formula  symmetry  system  method  remark  calculated band gap [eV]  experiment
rock-salt LiF  -  (001) slab, t$_{film}$ = 5.9 Å  HSE06+D3(BJ)  -  8.43  bulk LiF (Fm-3m): band gap = 13.6 eV (direct)
rutile WO$_{2}$  P4$_{2}$/mnm  (100) slab, t$_{film}$ = 7.5 Å  AM05  -  0.00  -
OsSe$_{2}$  -  thin film exposing the (001) face, t ≈ 9 Å, outermost Se atoms replaced with S  hybrid DFT (HSE06)  -  0.85  -
MgCdZn2S4  P3m1  (11-20) surface, 5.9 Å film  HSE06@PBE  -  3.62  -
Zr$_{2}$Pt$_{2}$GeSi  R3m  (11$\bar{2}$0) slab, t$_{film}$ = 4.4 Å  DFT-PBE  doubtful: the gap is so narrow that the bands may be crossed or inverted  0.07  -
NbSiC$_{2}$  R3m  -  DFT (r2SCAN)  -  0.00  -
GaAl2P3  Imm2  (010) surface, 11.7 Å film  PBE0@PBE  -  2.63  -
zinc-blende Si$_{0.5}$Ge$_{0.5}$  -  -  WC  -  0.59  Si0.5Ge0.5 (alloy, amorphous): optical gap = 1.43 eV (film, hydrogenated a-Si,Ge:H, about 50 at.% Ge, magnetron sputtered, Tauc plot)
LiNbN$_{2}$  R$\bar{3}$m  -  HSE06@PBE  -  1.97  -
SnGeSi22  P1  -  HSE06@PBE  -  1.07  -
ordered Ga$_{0.25}$Al$_{0.75}$N  Pmn2$_{1}$  (100) slab, t$_{film}$ = 7.8 Å  DFT-PBE  -  2.49  Ga0.25Al0.75N (alloy, wurtzite, P63mc): band gap = 5.25 eV (film, 300 K, deep-UV photoluminescence)
InGaNAs  P3m1  (11$\bar{2}$0) slab, t$_{film}$ = 5.4 Å  RPBE  -  0.25  -
HfO$_{2}$  Pca2$_{1}$  (100) slab, t$_{film}$ = 7.8 Å  HSE06@PBE  -  5.85  HfO2 (phase not stated): band gap = 5.6 eV (approximate, gate dielectric)
AlN  -  thin film exposing the (10$\bar{1}$0) face, t ≈ 14 Å, outermost Al atoms replaced with In  PBE0@PBE  -  2.43  -
Al$_{5}$InN$_{6}$  C2/m  (010) slab, t$_{film}$ = 13.3 Å  PBE0@PBE  -  2.14  -
KLiTaNbO$_{6}$  R3  -  DFT-PBE  -  2.77  -